{"compound": "cubic FePtNi2", "space_group": "Fm-3m", "method": "r2SCAN+rVV10", "remark": "doubtful: a missing or small moment may come from starting with too little spin, or none", "density of states within about 0.2 eV of the Fermi level [states/eV per atom]": 2.039, "mean Fermi velocity [10⁵ m/s]": 2.006}
{"compound": "orthorhombic LiSnVO4", "space_group": "Imma", "method": "PBE+U", "largest spin moment on one atom [μB]": 1.890}
{"compound": "rhombohedral BaTiO3", "system": "under biaxial strain of +2.4% in the (0001) plane", "method": "LDA", "electron effective mass [m_e]": 1.38, "lab value": "unstrained BaTiO3 (phase not stated): electron mass = 10 m_e (smallest effective mass, slightly oxygen-deficient)"}
{"compound": "InAlN2", "space_group": "P3m1", "method": "PET-OMat-S+D3(BJ) (machine-learned potential)", "volume [Å³/atom]": 13.0}
{"compound": "Mo2N", "space_group": "I41/amd", "system": "+0.75% uniaxial strain along [100]", "method": "MACE-MPA-0 (machine-learned potential)", "volume [Å³/atom]": 12.3, "lab value": "unstrained Mo2N (I41/amd): volume = 11.76 Å³/atom (diffraction)"}
{"compound": "orthorhombic CoCu2Sn", "space_group": "Pmmn", "method": "PBE", "density of states within about 0.2 eV of the Fermi level [states/eV per atom]": 0.678}
{"compound": "rhombohedral CoCu", "space_group": "R-3m", "system": "uniaxially strained by -1.5% along [11-20]", "method": "LDA", "density of states within about 0.2 eV of the Fermi level [states/eV per atom]": 1.057, "mean Fermi velocity [10⁵ m/s]": 3.262, "spin polarisation near the Fermi level [%]": -65.41, "largest spin moment on one atom [μB]": 1.550}
{"compound": "tetragonal La2Sc2PbSi", "space_group": "I4mm", "method": "r2SCAN", "density of states within about 0.2 eV of the Fermi level [states/eV per atom]": 1.250}
{"compound": "rhombohedral CuZnO2", "space_group": "R-3m", "system": "under 12 GPa", "method": "PBEsol", "volume [Å³/atom]": 9.0}
{"compound": "tetragonal PbHgSSe", "space_group": "P4/mmm", "method": "r2SCAN", "volume [Å³/atom]": 25.2}
{"compound": "cubic BaTeO4", "space_group": "F-43m", "method": "LDA", "remark": "doubtful", "hole mass (harmonic mean over directions) [m_e]": 2.114}
{"compound": "AlFe2Si", "space_group": "Fm-3m", "method": "WC", "density of states within about 0.2 eV of the Fermi level [states/eV per atom]": 0.777, "mean Fermi velocity [10⁵ m/s]": 3.209}